Computed values

- Mg₃Cd₂Zn₃S₈ (Cmm2, no. 35), in the Mg₃Cd₂Zn₃Se₈ lattice: PBE0@PBE calculated lowest direct band-gap energy E_dir 3.359 eV
- PdSeO₃, 2D form, strained -1.5% along both in-plane axes: DFT-PBEsol calculated lowest direct band-gap energy E_dir 1.316 eV
- SiC₃ (P-4m2, no. 115), under biaxial strain of +4.5% in the (001) plane: DFT-HSE06 calculated lowest direct band-gap energy E_dir 2.595 eV
- YLu₃Ni₄Sb₄ (P-43m, no. 215), P = 6 GPa: rev-vdW-DF2 calculated lowest direct band-gap energy E_dir 0.221 eV
- GaTe, sheet: revTPSS calculated lowest direct band-gap energy E_dir 2.123 eV
- monoclinic HfO₂: DFT-PBEsol calculated lowest direct band-gap energy E_dir 4.040 eV; vs lab value: smallest direct gap 5.61 eV (monoclinic, powder, 300 K, diffuse reflectance)
- AlB₅N₃P₃ (Amm2, no. 38): HSE06@PBE calculated lowest direct band-gap energy E_dir 1.142 eV
- Ge₃Si (P-6m2, no. 187), under uniaxial strain of +2% in the [0001] direction: SCAN calculated lowest direct band-gap energy E_dir 0.475 eV
- akimotoite (MgSiO₃) (R-3, no. 148), under biaxial strain of +3% in the (0001) plane: DFT-r2SCAN calculated lowest direct band-gap energy E_dir 6.235 eV; vs lab value: unstrained MgSiO3 (enstatite, Pbca): band gap 8.8 eV (300 K, normal-incidence specular reflectance)
- Hf₂SnPtS₈ (P2/m, no. 10): GW (G0W0@PBE) calculated lowest direct band-gap energy E_dir 1.480 eV
- Zr₂S₃Se (P3m1, no. 156): PBE+D3(BJ) calculated lowest direct band-gap energy E_dir 1.008 eV
- CsTaS₃ (P6₃mc, no. 186), under biaxial strain of -1% in the (0001) plane: HSE06@PBE calculated lowest direct band-gap energy E_dir 1.277 eV
- MnZrO₃ (R-3, no. 148), in the MnTiO₃ lattice: DFT-PBEsol calculated lowest direct band-gap energy E_dir 1.255 eV
- PbSb2O6-type CaSb₂O₆ (P-31m, no. 162), under uniaxial strain of +2.25% in the [1-100] direction: GW (G0W0@PBE) calculated lowest direct band-gap energy E_dir 4.972 eV
- CsLuS₂ (P6₃/mmc, no. 194), under biaxial strain of -1.5% in the (0001) plane: DFT-PBEsol calculated lowest direct band-gap energy E_dir 2.557 eV
- LiNbO3 (Pna21), -1.2% biaxial strain in the (001) plane: DFT-PBEsol calculated lowest direct band-gap energy E_dir 3.225 eV; vs lab value: unstrained LiNbO3 (R3c): smallest direct gap 4.12 eV (optical absorption)
- M'-LuTaO₄ (P2/c, no. 13), under biaxial strain of +3% in the (001) plane: DFT-PBE calculated lowest direct band-gap energy E_dir 4.349 eV
- WMoO₆ (Pmm2, no. 25), under uniaxial strain of -1.5% in the [100] direction: HSE06@PBE calculated lowest direct band-gap energy E_dir 2.426 eV
- KScTi₂O₆ (Pmm2, no. 25), P = 15 GPa: LAK calculated lowest direct band-gap energy E_dir 3.925 eV
- Bi₂Te₃ (R-3m, no. 166): DFT (LDA) calculated lowest direct band-gap energy E_dir 0.154 eV; vs lab value: smallest direct gap 0.18 eV
- InF3 (Pm-3m): revPBE calculated lowest direct band-gap energy E_dir 4.079 eV; vs lab value: InF3 (R-3c): band gap 8.2 eV
- Li₈ZrO₆ (R-3, no. 148): SCAN calculated lowest direct band-gap energy E_dir 5.783 eV
- Zr₂GeSiO₈ (I-4, no. 82), under biaxial strain of -1% in the (001) plane: HSE06@PBE calculated lowest direct band-gap energy E_dir 6.538 eV
- W3MoO12 (Amm2), -1.2% uniaxial strain along [010]: PBE0@PBE calculated lowest direct band-gap energy E_dir 2.608 eV